When BeLi2Cl4 (Pnma) is calculated with DFT (r2SCAN), the shear modulus is 16 GPa and the Young's modulus is 40 GPa.

We ran DFT (r2SCAN) on Ti3Pb2Ba2O10 (Fmm2) and found that its volume is 13.7 Å³ per atom.

When chalcopyrite BeSiAs2(102) surface is calculated with DFT (r2SCAN), the surface energy is 1.05 J/m².

We ran r2SCAN+rVV10 on PaTe5(010) surface (Cmcm) and found that its surface energy is 0.13 J/m².

We ran time-dependent r2SCAN on AlLiSiS4 (I-4) and found that its main peak of electron energy loss by TDDFT is 19.1 eV.

When Sn3LaKTe5 (R3m) (temperature: 600, bands: hse06, carriers: electrons, doping: 19) is calculated with perturbation theory (r2SCAN), the electronic permittivity, as AMSET was given it is 14.0.

We ran DFT (r2SCAN) on Li2TaNbO4 (Pmma) and found that its energy of formation is -2.60 eV per atom.

We ran DFT (r2SCAN) on Nb2TiLa2Ba2O12(10-17) surface (R-3) and found that its surface energy is 0.82 J/m².

We ran DFT (r2SCAN) on LiPtO(AsO4) (P-1) and found that its density is 6.70 g/cm³, its energy above competing phases is 64 meV/atom and its cohesive energy is 4.28 eV/atom.

When TaTi4N5 (R3m) is calculated with Eliashberg theory (on r2SCAN's linear response, with PBEsol's spin-orbit correction), the Sommerfeld coefficient γ in r2SCAN, with any correction for spin-orbit coupling is 12.84 mJ/(mol K²), the superconducting temperature by anisotropic Eliashberg theory in r2SCAN, with any correction for spin-orbit coupling is 4.8 K, the electron-phonon coupling λ is 0.57, the superconducting temperature by isotropic Eliashberg theory is 4.8 K, the spread of the superconducting gap over the Fermi surface in r2SCAN, with any correction for spin-orbit coupling is 36 % and the London penetration depth without defects in r2SCAN, with any correction for spin-orbit coupling is 61 nm.

We ran DFT (r2SCAN) on Ga8Cu2La(114) surface (I4/mmm) and found that its surface energy is 0.92 J/m².

We ran DFT (r2SCAN) on Ni3CoSi8(221) surface (Pm-3m) (nonmagnetic calculation) and found that its surface energy is 1.49 J/m².

We ran DFT (r2SCAN) on IrSi3As3 (P21) and found that its bulk modulus is 115 GPa.

We ran a Pourbaix diagram (r2SCAN, with tabulated energies of ions and oxides) on Li4CuZnSi2 (P-4m2) (pH: 7) and found that its driving force to decompose in water at pH 7 and 1.23 V is 4.66 eV per atom, its share of its atoms other than O and H that dissolve or leave as gas at pH 7 and 1.23 V is 88 % and its volume of the solids with oxygen that it turns into at pH 7 and 1.23 V, over its own is 0.2.

When TlPbCuSiO4 (P21/c) (temperature: 300) is calculated with Boltzmann equation in PET-MAD, on a structure that the potential relaxed and DFT didn't, the lattice thermal conductivity in its best direction at 300 K by the Boltzmann equation in a learned potential is 0.79 W/(m K), the lattice thermal conductivity in its worst direction at 300 K by the Boltzmann equation in a learned potential is 0.33 W/(m K), the ratio of the best direction's lattice thermal conductivity to the worst's at 300 K by the Boltzmann equation in a learned potential is 2.40, the mean width of the phonons, as a share of their frequency, at 300 K by the Boltzmann equation in a learned potential is 5.00 %, the share of the lattice thermal conductivity that is tunnelling between modes at 300 K by the Boltzmann equation in a learned potential is 40.23 % and the share of the heat-carrying phonons' scattering that is by four-phonon collisions at 300 K by the Boltzmann equation in a learned potential is 18.3 %.

When ordered Ga0.75Al1.25O3 (P1) (temperature: 300) is calculated with DFT (r2SCAN), the lattice thermal conductivity in its best direction at 300 K by the Boltzmann equation in r2SCAN is 24.80 W/(m K), the mean lattice thermal conductivity with one isotope of each element at 300 K by the Boltzmann equation in r2SCAN is 20.88 W/(m K), the share of the heat-carrying phonons' scattering that is by four-phonon collisions at 300 K by the Boltzmann equation in r2SCAN is 2.5 %, the free path beyond which half of the heat is carried at 300 K by the Boltzmann equation in r2SCAN is 105.5 nm, the lattice thermal conductivity along a at 300 K by the Boltzmann equation in r2SCAN is 17.48 W/(m K) and the lattice thermal conductivity along b at 300 K by the Boltzmann equation in r2SCAN is 24.79 W/(m K).